Simulation summary

Within DFT (PBEsol), Pd5CuSn2 (space group Pmm2) is found to have an average DOS within approximately ±0.2 eV of the Fermi level of 0.377 states/eV per atom.

MgAlSi (space group P4/nmm) was studied in WC, where its calculated bandgap equals 0.00 eV.

Within vdW-DF2, Ti₃VB₄ (space group Pm) (under biaxial strain of +3% in the (001) plane) is found to have an average DOS within approximately ±0.2 eV of the Fermi level of 0.583 states/eV per atom, a strain energy Es of 26.44 meV/atom and a mean in-plane stress σ∥ (positive = tensile) of 12.03 GPa.

Li₂RhGaO₄ (space group P3̄m1) was studied in DFT (PBEsol), where its electron effective mass m* equals 0.40 mₑ.

Measurements on InP (P63mc) find a band gap of 1.42 eV (nanostructure, 300 K, photoluminescence). Within HSE06@PBE, wurtzite InP (space group P6₃mc) is found to have a calculated bandgap of 1.14 eV.

Within DFT (PBE), double perovskite MgLa₂TiO₆ (under biaxial strain of +3% in the (001) plane) is found to have a strain energy Es of 16.53 meV/atom and a mean in-plane stress σ∥ (positive = tensile) of 6.982 GPa.

ordered NiGe₀.₂₅Si₀.₇₅ (space group Pm) was studied in PET-OMat-S (machine-learned potential), where its compression modulus equals 156 GPa.

Within DFT-LDA, a 2D slab of ZrSSe (remark: doubtful) is found to have an ionization energy of 5.86 eV.

Within DFT (PBEsol), CrNbC₂ (space group P4/mmm) is found to have an elastic tensor component C12 of 194.0 GPa, an elastic tensor component C13 of 113.3 GPa, an elastic tensor component C33 of 605.1 GPa, an elastic tensor component C44 of 145.8 GPa and a largest on-site spin moment of 1.766 Bohr magnetons.

Within r2SCAN meta-GGA, InGa₃Al₂P₆ (space group Pm) (ε = +1.5% along [010], all other strain components zero) is found to have a hole eff. mass (directional harmonic avg.) of 0.272 mₑ.

In the lab, unstrained CdSe (P63mc) shows a longitudinal speed of sound of 3.86 km/s (single crystal, 300 K, piezoelectrically active mode), a transverse speed of sound of 1.59 km/s and a Debye temperature of 180 K. Within MACE-MPA-0 (machine-learned potential), zinc-blende CdSe (space group F-43m) (on the lattice of HgSe) is found to have a polycrystalline longitudinal sound velocity of 3.211 km/s, a polycrystalline transverse sound velocity of 1.609 km/s and a θD^el of 170.8 K.

Measurements on unstrained Bi2S3 (orthorhombic, Pnma) find a band gap of 1.3 eV. Bi₂S₃ (space group Pnma) (uniaxial [010] strain of +1%) was studied in HSE06 hybrid DFT, where its calculated bandgap equals 1.79 eV.

Experimentally, unstrained SiO2 (β-quartz, P6222) has a = 5.02, c = 5.48 Å (single crystal, high-temperature phase, stable above 573 C) and a density of 2.53 g/cm³ (high-temperature phase). Within r2SCAN meta-GGA, high quartz (SiO₂) (uniaxial [0001] strain of +2%) is found to have a lattice parameter along the a axis of 5.020 Å, a unit cell dimension c of 5.655 Å, a crystal density of 2.425 g/cm3, a nearest-neighbor distance averaged over all atoms of 1.611 Å, a minimum distance from Si to its nearest neighbors of 1.611 Å and a d_max from Si to its first coordination shell of 1.611 Å.

ordered W₀.₂₅Mo₀.₇₅N (space group P3̄m1) (uniaxial [11̄00] strain of +1%) was studied in DFT-LDA, where its average lateral strain equals -0.259 %.

Al₂NP (space group R3m) (ε = -2.25% along [0001], all other strain components zero) was studied in DFT (PBE), where its strain energy Es equals 6.839 meV/atom and its σ (uniaxial, tension positive) equals -6.309 GPa.

TiGeC2 (space group P63mc) was studied in PET-MAD-S 1.6 (machine-learned potential) (remark: without LO-TO splitting), where its highest optical phonon frequency at Γ equals 723 cm⁻¹.

Ni3Si (space group Pm-3m) (+3.6% biaxial strain in the (111) plane, other dimensions held) was studied in GFN1-xTB (tight binding), where its softest optical mode frequency at q = 0 (negative if unstable) equals -116.2 cm⁻¹.

Experimentally, unstrained CrN (orthorhombic antiferromagnetic, Pnma) has an ordered moment of 2.36 μB (for Cr, neutron diffraction). CrN (space group I4/mmm) (+2.4% biaxial strain in the (100) plane) was studied in DFT (PBEsol), where its largest on-site spin moment equals 2.201 Bohr magnetons, its strain energy Es equals 15.12 meV/atom and its mean in-plane stress σ∥ (positive = tensile) equals 11.67 GPa.

Ga2InAl2N5 (space group R3m) (+1% biaxial strain in the (0001) plane) was studied in DFT-LDA, where its strain along the (0001) plane normal equals -0.343 %.

Measurements on K3HoV2O8 (P-3m1) find a = 5.849, c = 7.574 Å (single crystal, 293 K, single-crystal X-ray diffraction). Within PBE+U, K₃HoV₂O₈ (space group P3̄m1) is found to have a lattice parameter along the a axis of 5.999 Å and a unit cell dimension c of 7.679 Å.

Ca2RhO4 (space group Cmce) was studied in MACE-MPA-0 (machine-learned potential), where its softest optical mode frequency at q = 0 (negative if unstable) equals -111.9 cm⁻¹.

Within GW (G0W0 from PBE), Na₂CuBr₃ (space group P3̄m1) is found to have a calculated bandgap of 2.89 eV.

ordered BaZr₀.₅Ti₀.₅O₃ (space group P4/mmm) was studied in DFT (PBE), where its lattice parameter along the a axis equals 5.823 Å, its unit cell dimension c equals 4.154 Å, its crystal density equals 6.009 g/cm3, its nearest-neighbor distance averaged over all atoms equals 2.203 Å, its minimum distance from O to its nearest neighbors equals 1.995 Å and its d_max from O to its first coordination shell equals 2.122 Å.

In experiments on BaZr0.5Sn0.5O3 (alloy, Pm-3m) at ambient pressure, the band gap is 4.2 eV (UV-vis diffuse reflectance at room temperature). Within DFT-LDA, Ba₂ZrSnO₆ (space group P4/mmm) (under an applied pressure of 10 GPa) is found to have a calculated bandgap of 2.80 eV.